Simulation summary

Crystal; Space group; Theory; Remark; Magnetic moment [μ_B/atom]; observed
K2Hg3Se4; Pbcn, #60; r2SCAN+rVV10; -; 0.00; -
InBi; P4/nmm, #129; r2SCAN+rVV10; -; 0.00; -
Sb2SeS2; Pnma, #62; r2SCAN+rVV10; -; 0.00; -
SrRu2P2; I4/mmm, #139; DFT-PBE; -; 0.00; -
BaBiO2I; Cmcm, #63; DFT-HSE06; -; 0.00; -
ordered Mg2.5Cd0.5Bi2; P3m1, #156; DFT-r2SCAN; -; 0.00; -
Li3SbS3; R3c; DFT-r2SCAN; -; 0.00; -
SrAg2MnV2O8; C2/c; r2SCAN+U; the magnetic order is undecided; 0.36; -
RbCr2F6; Pnma, #62; r2SCAN+U; -; 0.78; -
DyAgAs2; P4/nmm, #129; DFT-r2SCAN; 4f moments left out; 0.00; -
NaMgN; P-421m, #113; DFT-r2SCAN; -; 0.00; -
Li2CoCl4; Cmmm, #65; r2SCAN+rVV10; -; 0.00; saturation moment per atom 0.34 μB (powder, in a saturating field, 2.5 K, SQUID magnetisation at 70 kOe)